Computed values

crystal; space group; case; functional; remark; WF [eV]; experiment
ordered W0.5Mo0.5Si2; C2/m, monoclinic; (1 1 0) slab, d_slab = 8.9 Å; DFT (PBE); -; 5.0; -
HfWC; -; (11-20) film, about 8 Å thick, with tantalum in place of the outermost hafnium; DFT-LDA; -; 4.1; -
NbPS; Immm, orthorhombic; (0 0 1) slab, d_slab = 18.0 Å; DFT-LDA; -; 5.4; -
Bi; -; (0001) film, about 8 Å thick, with Sn for the outermost Bi; DFT (PBEsol); -; 4.3; -
indium; -; (001) film, about 9 Å thick, with gallium in place of the outermost indium; DFT (PBEsol); -; 4.0; -
ordered YCI0.5Br0.5; Cm, monoclinic; sheet, 1-layer-thick film; DFT-LDA; doubtful; 4.6; -
TiTa3NbC5; Imm2, orthorhombic; (0 1 0) slab, d_slab = 4.4 Å; DFT-LDA; -; 3.6; -
WRuO4; Cmmm, orthorhombic; (0 1 0) slab, d_slab = 6.8 Å; DFT (PBEsol); -; 5.5; -
carbon; R-3m, rhombohedral; sheet, 1-layer-thick film; DFT (r2SCAN); doubtful; 4.3; C (monolayer graphene, P63/mmc): work function = 4.62 eV (monolayer, photoemission low kinetic energy cutoff)
MoRuSi; F-43m, cubic; (1 1 0) slab, d_slab = 4.1 Å; DFT (r2SCAN); -; 4.3; -
titanium; -; (10-10) film, ~13 Å thick; DFT (r2SCAN); -; 3.5; -
full-Heusler TiFe2Sn; -; (1 1 0) slab, d_slab = 4.2 Å; DFT (PBE); doubtful; 4.1; -
NbMo2; Fmmm, orthorhombic; (0 1 0) slab, d_slab = 11.3 Å; DFT (PBE); -; 4.5; -
fluorite-type nickel disilicide; -; (1 1 1) slab, d_slab = 12.4 Å; DFT (r2SCAN); -; 4.6; NiSi2 (Fm-3m): work function = 5.03 eV
CoNiGeSi; P21/m, monoclinic; (0 0 1) slab, d_slab = 11.9 Å; optB88-vdW; -; 4.5; -
alpha-molybdenum diboride; P6/mmm, hexagonal; (11-20) slab, d_slab = 6.0 Å; r²SCAN+SOC; -; 5.3; -
Mo; Im-3m; (110) surface, 11.1 Å film; DFT (PBEsol); -; 4.6; work function = 4.95 eV ((110) face)
GaTe; -; Bi substituting for Te in a sheet, 1 in 18; DFT (PBEsol); -; 5.1; -
TlGaSSe; -; As substituting for S in a sheet, 25% As; rVV10; doubtful; 5.8; -
barium disilicide; P6/mmm, hexagonal; (11-20) slab, d_slab = 10.3 Å; DFT (PBEsol); -; 3.1; -
HfVSe2Te2; Pm, monoclinic; sheet, 1-layer-thick film; PBE+D3(BJ); doubtful; 5.1; -
Zr3CN2; P-3m1, trigonal; (10-10) slab, d_slab = 5.6 Å; DFT (PBEsol); -; 3.6; -
O1-cobalt dioxide; -; sheet, 2-layer; r²SCAN+D3(BJ); -; 8.1; -
AgIn; C2/m, monoclinic; (1 0 0) slab, d_slab = 9.8 Å; DFT (PBE); -; 4.1; -
titanium nitride; -; (0 0 1) slab, d_slab = 4.2 Å; DFT (PBE); -; 2.6; TiN (Fm-3m): work function = 3.75 eV
MnP-type platinum monogermanide; Pnma, orthorhombic; (0 1 0) slab, d_slab = 3.7 Å; DFT (PBE); -; 4.9; -
Ag2GaSn; P-6m2, hexagonal; (11-20) slab, d_slab = 4.8 Å; DFT (PBE); -; 4.3; -
PtCu2Al2; -; (001) film, ~13 Å thick ({110} of the parent tetragonal lattice), outermost Cu replaced by Ni; DFT (r2SCAN); -; 4.2; -
ZrTiNbN3; Imm2, orthorhombic; (0 1 0) slab, d_slab = 6.6 Å; rev-vdW-DF2; -; 3.0; -
IrRhAl2; P4/mmm, tetragonal; (1 1 0) slab, d_slab = 4.2 Å; DFT (r2SCAN); -; 5.0; -
ordered Sn0.5Ge0.5Bi2Se4; Cm, monoclinic; sheet, 2-layer; HSEsol; doubtful: the k-mesh, or the interpolation on it, may be too coarse; 6.2; -
Cu; Fm-3m; (001) surface, 8.9 Å film; DFT (PBE); -; 4.5; work function = 4.6 eV (single crystal, (001) face)